Formula; Symmetry; Case; Theory; Remark; Result; observed
Au4PdSr; P-6m2; -; DFT (r2SCAN); -; "resistivity from phonons at 300 K (in the basal plane) 14.86 μΩ cm; resistivity from phonons at 300 K (along c) 10.87 μΩ cm; electron-phonon coupling constant λ 0.279; electrons' mean free path at 300 K 14.51 nm"; -
Ag3In2Sr; P6/mmm; -; DFT (r2SCAN); -; "resistivity from phonons at 300 K (in the basal plane) 40.09 μΩ cm; resistivity from phonons at 300 K (along c) 20.25 μΩ cm; electron-phonon coupling constant λ 0.733; electrons' mean free path at 300 K 5.422 nm"; -
PtTiSr; P4/nmm; -; DFT (r2SCAN); -; "resistivity from phonons at 300 K (in the basal plane) 24.00 μΩ cm; resistivity from phonons at 300 K (along c) 207.2 μΩ cm; electron-phonon coupling constant λ 0.325; electrons' mean free path at 300 K 5.418 nm"; -
Ti6CSb; R-3; -; DFT (r2SCAN); -; "resistivity from phonons at 300 K (in the basal plane) 66.94 μΩ cm; resistivity from phonons at 300 K (along c) 63.90 μΩ cm; electron-phonon coupling constant λ 0.284; electrons' mean free path at 300 K 4.049 nm"; -
Zr2NS; P63/mmc; -; DFT (r2SCAN); -; "resistivity from phonons at 300 K (in the basal plane) 22.06 μΩ cm; resistivity from phonons at 300 K (along c) 59.49 μΩ cm; electron-phonon coupling constant λ 0.658; electrons' mean free path at 300 K 4.548 nm"; -
TiPtCu2; I4/mmm; -; DFT (r2SCAN); -; "resistivity from phonons at 300 K (in the basal plane) 37.31 μΩ cm; resistivity from phonons at 300 K (along c) 89.97 μΩ cm; electron-phonon coupling constant λ 0.829; electrons' mean free path at 300 K 4.230 nm"; -
AgBa2; R-3m; -; DFT (r2SCAN); -; "resistivity from phonons at 300 K (in the basal plane) 74.06 μΩ cm; resistivity from phonons at 300 K (along c) 55.08 μΩ cm; electron-phonon coupling constant λ 0.463; electrons' mean free path at 300 K 3.985 nm"; -
Ti4CAs2N; P-3m1; with the lattice vectors of Ti4CSb2N; DFT-PBEsol; -; "resistivity from phonons at 300 K (in the basal plane) 39.29 μΩ cm; resistivity from phonons at 300 K (along c) 59.57 μΩ cm; electron-phonon coupling constant λ 0.628; electrons' mean free path at 300 K 3.682 nm"; -
Al3CuRu2; P3m1; with the lattice vectors of Ag2CuAl3; DFT (r2SCAN); -; "resistivity from phonons at 300 K (in the basal plane) 72.05 μΩ cm; resistivity from phonons at 300 K (along c) 447.1 μΩ cm; electron-phonon coupling constant λ 1.102; electrons' mean free path at 300 K 2.348 nm"; -
PtCoO2; R-3m; -; DFT-PBEsol; -; "resistivity from phonons at 300 K (in the basal plane) 2.561 μΩ cm; resistivity from phonons at 300 K (along c) 1406 μΩ cm; electrons' mean free path at 300 K 56.16 nm"; resistivity 2.1 μΩ cm (delafossite, single crystal, in the basal plane, 295 K, four-probe a.c. transport), resistivity 1.8 μΩ cm (delafossite 3R, single crystal, in the basal plane, 295 K, electrical transport)
AlZnMo4C2; P-6m2; -; DFT (r2SCAN); -; "resistivity from phonons at 300 K (in the basal plane) 13.85 μΩ cm; resistivity from phonons at 300 K (along c) 65.51 μΩ cm; electron-phonon coupling constant λ 0.373; electrons' mean free path at 300 K 6.768 nm"; -
PdSi; P4/nmm; -; DFT-PBEsol; -; "resistivity from phonons at 300 K (in the basal plane) 14.12 μΩ cm; resistivity from phonons at 300 K (along c) 8.680 μΩ cm; electron-phonon coupling constant λ 0.277; electrons' mean free path at 300 K 13.65 nm"; PdSi (Pnma): resistivity 20 μΩ cm
D022 Ni3V; I4/mmm; -; DFT (r2SCAN); -; "resistivity from phonons at 300 K (in the basal plane) 13.92 μΩ cm; resistivity from phonons at 300 K (along c) 12.91 μΩ cm; electron-phonon coupling constant λ 0.188; electrons' mean free path at 300 K 9.763 nm"; -
Zr2Se; P6_3/mmc; -; DFT-PBEsol; doubtful; "resistivity from phonons at 300 K (in the basal plane) 76.16 μΩ cm; resistivity from phonons at 300 K (along c) 183.6 μΩ cm; electron-phonon coupling constant λ 0.334; electrons' mean free path at 300 K 3.405 nm"; -
D019 Al3La; -; -; DFT (r2SCAN); -; "resistivity from phonons at 300 K (in the basal plane) 43.16 μΩ cm; resistivity from phonons at 300 K (along c) 13.22 μΩ cm; electron-phonon coupling constant λ 0.288; electrons' mean free path at 300 K 10.15 nm"; -
PdAg3; I4/mmm; -; DFT-PBEsol; -; "resistivity from phonons at 300 K (in the basal plane) 1.886 μΩ cm; resistivity from phonons at 300 K (along c) 1.615 μΩ cm; electron-phonon coupling constant λ 0.089; electrons' mean free path at 300 K 58.93 nm"; -
Cd5Rb; P6/mmm; -; DFT (r2SCAN); -; "resistivity from phonons at 300 K (in the basal plane) 64.77 μΩ cm; resistivity from phonons at 300 K (along c) 15.43 μΩ cm; electron-phonon coupling constant λ 0.966; electrons' mean free path at 300 K 5.476 nm"; -
T′-La2CuO4; I4/mmm; -2% biaxial strain in the (001) plane; DFT (r2SCAN); -; "resistivity from phonons at 300 K (in the basal plane) 12.94 μΩ cm; electron-phonon coupling constant λ 0.143; electrons' mean free path at 300 K 21.32 nm"; -
melonite (NiTe2); -; -; DFT-PBEsol; -; "resistivity from phonons at 300 K (in the basal plane) 17.74 μΩ cm; resistivity from phonons at 300 K (along c) 18.90 μΩ cm; electron-phonon coupling constant λ 0.453; electrons' mean free path at 300 K 7.476 nm"; -
RuNiAgAl2; I4mm; +0.75% biaxial strain in the (001) plane; DFT (r2SCAN); -; "resistivity from phonons at 300 K (in the basal plane) 9.895 μΩ cm; resistivity from phonons at 300 K (along c) 12.68 μΩ cm; electron-phonon coupling constant λ 0.213; electrons' mean free path at 300 K 12.75 nm"; -
Sc2S; P-3m1; -; DFT-PBEsol; -; "resistivity from phonons at 300 K (in the basal plane) 47.40 μΩ cm; resistivity from phonons at 300 K (along c) 42.70 μΩ cm; electron-phonon coupling constant λ 0.235; electrons' mean free path at 300 K 4.620 nm"; -
Zr2S; P6_3/mmc; -; DFT-PBEsol; -; "resistivity from phonons at 300 K (in the basal plane) 57.64 μΩ cm; resistivity from phonons at 300 K (along c) 36.50 μΩ cm; electron-phonon coupling constant λ 0.286; electrons' mean free path at 300 K 5.468 nm"; -
MoW2TaP4; P3m1; -; DFT (r2SCAN); -; "resistivity from phonons at 300 K (in the basal plane) 21.00 μΩ cm; resistivity from phonons at 300 K (along c) 15.62 μΩ cm; electron-phonon coupling constant λ 0.331; electrons' mean free path at 300 K 7.613 nm"; -
Y3Mg5; I4/mmm; with the lattice vectors of Mg5Sc3; DFT-PBEsol; -; "resistivity from phonons at 300 K (in the basal plane) 53.39 μΩ cm; resistivity from phonons at 300 K (along c) 45.96 μΩ cm; electron-phonon coupling constant λ 0.356; electrons' mean free path at 300 K 3.939 nm"; -
PtRh5; P4/mmm; -; DFT (r2SCAN); -; "resistivity from phonons at 300 K (in the basal plane) 6.358 μΩ cm; resistivity from phonons at 300 K (along c) 7.368 μΩ cm; electron-phonon coupling constant λ 0.434; electrons' mean free path at 300 K 6.195 nm"; -
IrLaCa; P3m1; -; DFT-PBEsol; doubtful; "resistivity from phonons at 300 K (in the basal plane) 60.28 μΩ cm; resistivity from phonons at 300 K (along c) 55.36 μΩ cm; electron-phonon coupling constant λ 0.229; electrons' mean free path at 300 K 10.23 nm"; -
MgZnPt2Sr; I-4m2; -; DFT (r2SCAN); -; "resistivity from phonons at 300 K (in the basal plane) 14.02 μΩ cm; resistivity from phonons at 300 K (along c) 7.753 μΩ cm; electron-phonon coupling constant λ 0.230; electrons' mean free path at 300 K 15.39 nm"; -
W3NbSi8; P4/mmm; -; DFT (r2SCAN); -; "resistivity from phonons at 300 K (in the basal plane) 16.62 μΩ cm; resistivity from phonons at 300 K (along c) 38.27 μΩ cm; electron-phonon coupling constant λ 0.205; electrons' mean free path at 300 K 17.09 nm"; -
PtB; P4/nmm; -; DFT-PBEsol; doubtful; "resistivity from phonons at 300 K (in the basal plane) 12.13 μΩ cm; electrons' mean free path at 300 K 7.237 nm"; -
Zr3C2As; P6_3/mmc; -; DFT (r2SCAN); -; "resistivity from phonons at 300 K (in the basal plane) 20.68 μΩ cm; resistivity from phonons at 300 K (along c) 90.79 μΩ cm; electron-phonon coupling constant λ 0.416; electrons' mean free path at 300 K 6.315 nm"; -
EuGe2-type BaSi2; -; P = 2 GPa; DFT (r2SCAN); -; "resistivity from phonons at 300 K (in the basal plane) 23.60 μΩ cm; resistivity from phonons at 300 K (along c) 42.97 μΩ cm; electron-phonon coupling constant λ 0.366; electrons' mean free path at 300 K 9.107 nm"; -
ZnRuLaB2; I-4m2; -; DFT (r2SCAN); -; "resistivity from phonons at 300 K (in the basal plane) 36.30 μΩ cm; resistivity from phonons at 300 K (along c) 76.67 μΩ cm; electron-phonon coupling constant λ 0.759; electrons' mean free path at 300 K 2.757 nm"; -